First-principles data

formula, symmetry, system, lab value, method, remark, result
ReTe2, P-3m1, -, -, rev-vdW-DF2, -, average volume per atom 25.3 Å^3/atom
tetragonal Ti2ScNaO6, I-42m, -, -, SevenNet-l3i5 (machine-learned potential), -, average volume per atom 10.9 Å^3/atom
trigonal Mg3P2, P-3m1, -0.5% biaxial strain in the (0001) plane, unstrained Mg3P2 (Pn-3m): volume 20.75 Å³/atom (diffraction), PET-OMat-S (machine-learned potential), -, average volume per atom 19.5 Å^3/atom
beta-CrPO4, -, -, "ordered moment 2.55 μB (for Cr, 5 K, powder neutron diffraction)", DFT (r2SCAN), -, maximum spin magnetic moment on a single atom 2.870 Bohr magnetons
cubic PtCo2Ge, Fm-3m, -, -, DFT (r2SCAN), doubtful, E_form 0.02 eV per atom
monoclinic ordered Hf0.5Zr0.5AsP, Pm, -1.2% uniaxial strain along [100], -, DFT-PBE, -, computed energy band gap 0.00 eV
monoclinic ordered Mg0.5Zn0.5Cl2, C2/m, -1.6% biaxial strain in the (100) plane, -, MACE-MPA-0+D3(BJ) (machine-learned potential), -, average volume per atom 21.1 Å^3/atom
AuCuV2Se4, P-6m2, -, -, AM05, doubtful: it includes the strain energy of another functional's geometry, E_form -0.36 eV per atom
orthorhombic In6PAs3Sb2, Pmm2, -, -, PET-MAD-S 1.6+D3(BJ) (machine-learned potential), -, Debye temperature derived from elastic moduli 225.2 K
trigonal HgCd2F6, P-3m1, +3% biaxial strain in the (0001) plane, -, MACE-MPA-0 (machine-learned potential), -, average volume per atom 14.6 Å^3/atom
Sb2Te3, -, "2D form, +1.6% uniaxial strain along a shortest lattice vector", -, GLLB-SC, -, computed energy band gap 1.12 eV
trigonal SnSi2, P3m1, -, -, rev-vdW-DF2, -, average volume per atom 25.4 Å^3/atom